Formula & Space group & Method & Result & expt. \\
\hline
CoGeO3 & Fddd & r2SCAN+U & cell volume per atom 10.4 Å3/atom & CoGeO3 (C2/c): volume = 11.11 Å³/atom (diffraction) \\
tetragonal IrVO$_4$ (iridium vanadium oxide) & I4$_1$md, no. 109 & r²SCAN & net magnetization 0.00 μB/atom & - \\
hexagonal SrFeBO$_4$ & P6$_3$, no. 173 & r2SCAN+U & heat of formation -2.52 eV atom⁻¹ & - \\
tetragonal Sr$_2$CuGaO$_3$S & P4/nmm, no. 129 & HSE06 & calculated E$_g$ (direct) 2.06 eV & band gap = 2.43 eV (powder, diffuse reflectance) \\
hexagonal K$_3$Se$_2$Cl & P$\bar{6}$2m, no. 189 & HSEsol & cell volume per atom 33.8 Å3/atom & - \\
orthorhombic CsB$_2$F$_7$ & Pba2, no. 32 & PBE & net magnetization 0.00 μB/atom & - \\
rhombohedral lead(IV) chloride & R$\bar{3}$m, no. 166 & PBE & ρ$_{calc}$ 2.96 g/cm³; signed distance to the hull of all other phases (positive above) -5 meV atom⁻¹; E$_{coh}$ 2.46 eV atom⁻¹ & - \\
Cs2BaGe4 & P-4m2 & r2SCAN+rVV10 & ρ$_{calc}$ 4.52 g/cm³; signed distance to the hull of all other phases (positive above) 190 meV atom⁻¹; E$_{coh}$ 3.14 eV atom⁻¹; N(E$_F$) 0.41 per eV per atom & - \\
cubic Nb$_3$Al$_2$C (niobium aluminum carbide) & P4$_1$32, no. 213 & r2SCAN+rVV10 & ρ$_{calc}$ 6.44 g/cm³; signed distance to the hull of all other phases (positive above) -24 meV atom⁻¹; E$_{coh}$ 6.48 eV atom⁻¹; N(E$_F$) 0.29 per eV per atom & - \\
perovskite YGaO$_3$ & Pnma, no. 62 & DD-r2SCANH with spin-orbit coupling & smallest vertical gap relative to the band gap E$_g$, both from DD-r2SCANH 0.00 eV & - \\
CaIrO3-type iron(III) oxide & - & r2SCAN+U & cell volume per atom 9.6 Å3/atom & Fe2O3 (R-3c): volume = 10.06 Å³/atom (diffraction) \\
orthorhombic TiCl$_2$F & Immm, no. 71 & r²SCAN & ρ$_{calc}$ 2.70 g/cm³; signed distance to the hull of all other phases (positive above) -38 meV atom⁻¹; E$_{coh}$ 4.57 eV atom⁻¹ & - \\
trigonal MnTcI$_3$Br$_3$ & P3, no. 143 & r2SCAN+U & calculated E$_g$ (direct) 1.08 eV & - \\
orthorhombic Tl$_2$VBr$_2$Cl$_4$ & Fmmm, no. 69 & r2SCAN+rVV10 & net magnetization 0.00 μB/atom & - \\
rhombohedral SbSiTe3 & R-3 & HSE06 & calculated bandgap 0.72 eV & band gap = 0.6 eV (powder, optical absorption edge) \\
orthorhombic YRhIr$_2$B$_2$ (yttrium rhodium iridium boride) & Cmmm, no. 65 & r²SCAN & cell volume per atom 13.3 Å3/atom & - \\